Simulation summary

PtSnS4 (space group P-3m1, No. 164) was studied in rev-vdW-DF2 (remark: without LO-TO splitting), where its highest zone-center phonon equals 338 cm⁻¹. Within SCAN, In (space group I4/mmm) is found to have a volume of 25.7 Å³ per atom. In experiments on it, the volume is 25.49 Å³/atom (diffraction). Within DFT-PBEsol, MnZnC2O6 (space group R-3) is found to have a shear modulus (Hill average) of 49.97 GPa, a Young's modulus (Hill average) of 131.7 GPa, an elastic constant C11 of 234.1 GPa, an elastic constant C12 of 105.8 GPa, an elastic constant C13 of 79.26 GPa and an elastic constant C33 of 139.1 GPa. La4O4SSe (space group P2/m, No. 10) ((001) in-plane biaxial strain of +1.2%) was studied in DFT-PBEsol, where its longest distance from Se to its first shell of neighbours equals 3.104 Å and its strain normal to the (001) plane equals -1.067 %. Within rev-vdW-DF2, MoWTe4 (space group P-6m2, No. 187) (remark: without LO-TO splitting) is found to have a highest zone-center phonon of 279 cm⁻¹. Within PET-OMat-S (machine-learned potential), Ge2SiN4 (space group Cc, No. 9) (shear strain of +2.25% between the [010] and [001] directions) is found to have an energy relative to the unstrained cell of 1.734 meV/atom and a shear stress of 2.224 GPa. Within WC, Ni3CuFe8 (space group P-3m1, No. 164) (remark: doubtful) is found to have a magnetic moment of 0.46 μB per atom. WSi3O8 (space group C2/m, No. 12) was studied in DFT-PBE, where its formation energy equals -2.23 eV per atom. Within PET-OMAD-S (machine-learned potential), PbGeCSi (space group P3m1, No. 156) is found to have an elastic constant C44 of 38.40 GPa. Ga7AlN8 (space group Cm) (-1.5% uniaxial strain along [010]) was studied in DFT (LDA), where its hole mass (harmonic mean over directions) equals 0.454 m_e. Mo2WN3 (space group Cmc21, No. 36) (under 7.5 GPa) was studied in DFT-r2SCAN, where its longest distance from N to its first shell of neighbours equals 2.183 Å and its change in volume equals -1.905 %. AlGaIn4As6 (space group P3m1, No. 156) was studied in PET-OMAD-S (machine-learned potential), where its elastic constant C44 equals 23.14 GPa, its Poisson's ratio (Hill average) equals 0.289, its Vickers hardness (empirical estimate) equals 4.142 GPa, its longitudinal speed of sound in a polycrystal equals 4.188 km/s, its transverse speed of sound in a polycrystal equals 2.283 km/s and its elastic Debye temperature equals 254.5 K.